First-principles data

| compound | symmetry | system | theory | computed smallest valence-to-conduction band gap at the same k-point [eV] | measured |
|---|---|---|---|---|---|
| As1 In2 P1 | No. 115 | - | B3PW91 | 0.824 | - |
| PbCdSeTe | R3m | -0.8% uniaxial strain along [0001] | PBEsol0 | 1.794 | - |
| Al2 Ga1 N3 | No. 156 | - | PBEsol | 2.783 | Al2 Ga1 N3 (alloy, P63mc): band gap = 4.87 eV (film, optical transmittance and reflectance) |
| Al2 Ga1 In1 N4 | No. 111 | - | GLLB-SC | 3.099 | - |
| Pb1 Sb2 Te4 | No. 166 | (0001)-plane biaxial strain: +3% | PBEsol0 | 0.830 | - |
| alpha-GeS | - | - | GW (G₀W₀@PBE) | 1.749 | smallest direct gap = 1.7 eV (single crystal, 20 K, photoreflectance) |
| Al2 Bi1 O6 Sc1 | No. 146 | - | GW (G₀W₀@PBEsol) | 4.071 | - |
| Ba3 O9 Sn1 Ti2 | No. 35 | - | HSE06 | 3.942 | - |
| Mg1 Te2 Zn1 | No. 156 | - | GW (G₀W₀@PBE) | 2.154 | - |
| Cu2ScGaO4 | P-3m1 | - | PBE | 1.349 | - |
| Ge2 Se1 Te1 | No. 26 | -3.6% [100] uniaxial strain | B3PW91 | 1.618 | - |
| CaTiO3 | P4mm | - | r2SCAN | 3.397 | CaTiO3 (orthorhombic perovskite, Pnma): smallest direct gap = 3.5 eV (Gamma-Gamma, approximate) |
| WMoS2Se2 | P-6m2 | +2% uniaxial strain along [1-100] | PBE | 1.046 | WMoS2Se2 (alloy, P63/mmc): optical gap = 1.74 eV (nanostructure, UV-Vis absorbance) |
| O3 Ti2 | No. 166 | external pressure of 6 GPa | LDA | 0.310 | - |
| Ge1 O4 Si1 | No. 173 | - | WC | 4.277 | - |
| C1 Pb1 Se1 Sn1 | No. 160 | - | rev-vdW-DF2 | 0.478 | - |